First-principles data

1. Co1 Ni1 Ru1 Si6 (P3m1, trigonal), (0001)-plane biaxial strain: +2%: GGA-PBEsol a 3.880 Å, c lattice constant 9.444 Å, ρ 5.222 g/cm³, average nearest-neighbor distance ⟨d<sub>NN</sub>⟩ 2.329 Å, shortest Si–neighbor distance in the first coordination shell 2.257 Å, longest Si bond length in the first coordination shell 2.891 Å
2. Bi2 O3 (R-3c, rhombohedral): GGA-PBE cell volume per atom 16.9 Å^3/atom; vs expt.: Bi2 O3 (P-421c): volume 16.88 Å³/atom (diffraction)
3. In3 Sb1 (Pmm2, orthorhombic), -3.6% equibiaxial strain in (100), other strain components zero: r²SCAN (remark: doubtful) electronic DOS in a window of about ±0.2 eV centered on the Fermi energy 0.415 states/eV per atom, average Fermi velocity 8.217 10⁵ m/s, strain energy 19.07 meV/atom
4. Ti (Im-3m, cubic): r²SCAN electronic DOS in a window of about ±0.2 eV centered on the Fermi energy 2.223 states/eV per atom, average Fermi velocity 3.026 10⁵ m/s